[r2SCAN] bcc Ag: volume = 17.5 Å³ per atom; vs observed: Ag (Fm-3m): volume = 17.05 Å³/atom (293 K, diffraction)
[PET-OMat-S (machine-learned potential)] fluorite-type AuAl2, at 8 GPa: volume = 17.3 Å³ per atom; vs observed: AuAl2 (Fm-3m) at ambient pressure: volume = 18.00 Å³/atom (diffraction)
[PBEsol] Ba2TiRuO6 (P4/mmm), -1.5% biaxial strain in the (001) plane: volume = 12.3 Å³ per atom
[LDA] Mn2P2O7 (C2/m), started as C2/m: volume = 11.0 Å³ per atom; vs observed: volume = 11.45 Å³/atom (diffraction)
[PBEsol] TaCr2 (P63/mmc), at 10 GPa: volume = 13.0 Å³ per atom; vs observed: TaCr2 (P63/mmc) at ambient pressure: volume = 14.11 Å³/atom (diffraction)
[rigid-ion Morse (force field)] cubic BaZrO3, +1% biaxial strain in the (111) plane: volume = 14.9 Å³ per atom; vs observed: unstrained BaZrO3 (Pm-3m): volume = 14.73 Å³/atom (diffraction)
[PET-OMAD-S (machine-learned potential)] TaAl (Pm-3m): volume = 16.4 Å³ per atom
[PBEsol] Zn4Te2SSe (Amm2): volume = 24.2 Å³ per atom
[MACE-MPA-0 (machine-learned potential)] RuNbO4 (Cmmm): volume = 11.7 Å³ per atom
[PBEsol] ordered PtGe0.5Si0.5 (P21/m): volume = 15.6 Å³ per atom
[PET-OMAD-S+D3(BJ) (machine-learned potential)] Cs3CuO (P63/mmc), -0.5% uniaxial strain along [1-100]: volume = 32.8 Å³ per atom
[PBEsol] Fe3Ni3O8 (Imm2), +1.6% uniaxial strain along [001] (remark: doubtful): volume = 9.4 Å³ per atom
[PBE] rock-salt ScN: volume = 11.5 Å³ per atom; vs observed: volume = 10.94 Å³/atom (diffraction)
[PBE] NaMgAs (P4/nmm), -0.75% uniaxial strain along [001]: volume = 23.3 Å³ per atom; vs observed: unstrained NaMgAs (P4/nmm): volume = 23.26 Å³/atom (diffraction)
[PET-MAD-S 1.6 (machine-learned potential)] ordered Ge0.25Si0.75 (P2/m), +2.4% biaxial strain in the (001) plane: volume = 21.5 Å³ per atom
[vdW-DF] ordered CdSe0.5S0.5 (P4/mmm): volume = 23.8 Å³ per atom
[MACE-MPA-0 (machine-learned potential)] Hf3NbO8 (P-4m2): volume = 11.2 Å³ per atom
[r2SCAN] ScAl3O6 (R3): volume = 9.2 Å³ per atom
[PBE] AgCo2Al6 (P4/mmm), at 4 GPa: volume = 15.8 Å³ per atom
[PET-OMat-S (machine-learned potential)] In2GaAs3 (P3m1), P3m1 order with 17% unlike pairs: volume = 27.7 Å³ per atom
[LDA] Ta4RhAl11 (C222): volume = 15.2 Å³ per atom
[PBE] In2Te5 (I4/m): volume = 36.5 Å³ per atom; vs observed: In2Te5 (C2/c): volume = 35.19 Å³/atom (diffraction)
[PBE] In4AsN3 (P-43m): volume = 18.9 Å³ per atom
[r2SCAN] HfZrSe4 (R-3m): volume = 22.3 Å³ per atom